Calculated properties

Mn2Cm2O7 [Fd-3m] by HSE -> calculated lowest direct bandgap 0.82 eV
NbBiO4 [C2/c] by GW (G0W0@r2SCAN) -> calculated lowest direct bandgap 4.00 eV, quasi-particle pole strength at the valence band top 0.77, quasiparticle renormalization factor Z at the CBM 0.78, calculated electronic band gap E_g with SOC included 3.66 eV, calculated smallest direct gap including spin–orbit coupling (SOC) 3.74 eV [observed: NbBiO4 (phase not stated): band gap = 2.6 eV; NbBiO4 (P-1): optical gap = 3.36 eV (at an unstated temperature, by diffuse reflectance, on a polycrystal)]
SnYO2N [P63cm] by HSE -> calculated lowest direct bandgap 3.21 eV, calculated electronic band gap E_g with SOC included 3.17 eV, calculated smallest direct gap including spin–orbit coupling (SOC) 3.21 eV
CoC6O2N6H8 [C2/m] by HSE -> calculated lowest direct bandgap 4.20 eV
HfTl2Br6 [R-3] by HSE -> calculated lowest direct bandgap 4.10 eV, calculated electronic band gap E_g with SOC included 3.96 eV, calculated smallest direct gap including spin–orbit coupling (SOC) 4.01 eV
Zn(OH)2 [P212121] by HSE -> calculated lowest direct bandgap 4.99 eV, calculated electronic band gap E_g with SOC included 4.99 eV
Ca3AlN3 [P63/m] by HSE -> calculated lowest direct bandgap 1.78 eV, calculated electronic band gap E_g with SOC included 1.76 eV
CuP2O6 [C2/c] by HSE -> calculated lowest direct bandgap 4.06 eV
sodium vanadium jarosite (NaV3S2O14H6) by HSE -> calculated lowest direct bandgap 3.12 eV
UAcLiO5 [C2/c] by HSE -> calculated lowest direct bandgap 3.77 eV, calculated electronic band gap E_g with SOC included 3.51 eV, calculated smallest direct gap including spin–orbit coupling (SOC) 3.51 eV
BeZnSe2 [Pna21] by GW (G0W0@r2SCAN) -> calculated lowest direct bandgap 4.12 eV, quasi-particle pole strength at the valence band top 0.80, quasiparticle renormalization factor Z at the CBM 0.81, calculated electronic band gap E_g with SOC included 4.00 eV, calculated smallest direct gap including spin–orbit coupling (SOC) 4.00 eV
PtI4O12 [P-1] by HSE -> calculated lowest direct bandgap 3.49 eV, calculated electronic band gap E_g with SOC included 3.33 eV, calculated smallest direct gap including spin–orbit coupling (SOC) 3.44 eV
RbPuI6 [C2/m] by HSE -> calculated lowest direct bandgap 0.26 eV
HgMgCaCl6 [P-31c] by r2SCAN+rVV10 -> calculated lowest direct bandgap 3.56 eV, calculated electronic band gap E_g with SOC included 3.47 eV
Cd4Ag3CsF12 [Im-3] by HSE -> calculated lowest direct bandgap 3.09 eV, calculated electronic band gap E_g with SOC included 3.04 eV
Cd4OS3 [Pmn21] by GW (G0W0@r2SCAN) -> calculated lowest direct bandgap 1.95 eV, quasi-particle pole strength at the valence band top 0.75, quasiparticle renormalization factor Z at the CBM 0.80, calculated electronic band gap E_g with SOC included 1.94 eV, calculated smallest direct gap including spin–orbit coupling (SOC) 1.94 eV